PBEsol predicts that TiGeO4 (P2/c) has an atomic volume of 9.7 Å³ per atom. r²SCAN gives Li3Sn (R-3m) an atomic volume of 17.9 Å³ per atom. r²SCAN predicts that BaNi2 (P2_1/m) has an atomic volume of 28.4 Å³ per atom. r2SCAN+rVV10 predicts that half-Heusler PrPdBi has an atomic volume of 26.5 Å³ per atom. r2SCAN+rVV10 gives SnGeCl2F2 (P2_1) an atomic volume of 21.5 Å³ per atom. r²SCAN predicts that LiBeSi (P-6m2) has an atomic volume of 12.8 Å³ per atom. r2SCAN+rVV10 gives ZnInGaSe4 (I-4) an atomic volume of 25.2 Å³ per atom. When TaO(PO4) (P21/c) is measured, the volume is 14.08 Å³/atom (diffraction). B3LYP gives TaO(PO4) (Cc) an atomic volume of 13.3 Å³ per atom. As measured, Li2MoO3(TeO3) (P21/c) has a volume of 12.17 Å³/atom (293 K, diffraction). r²SCAN gives Li2MoO3(TeO3) (R3) an atomic volume of 11.8 Å³ per atom. r²SCAN predicts that LaIrGe2 (Cmcm) has an atomic volume of 20.9 Å³ per atom. r²SCAN gives Fe2PdGe (P4/mmm) an atomic volume of 13.4 Å³ per atom. HSE06+D3 gives K2CaGe2Te2O12 (R-3) an atomic volume of 12.9 Å³ per atom.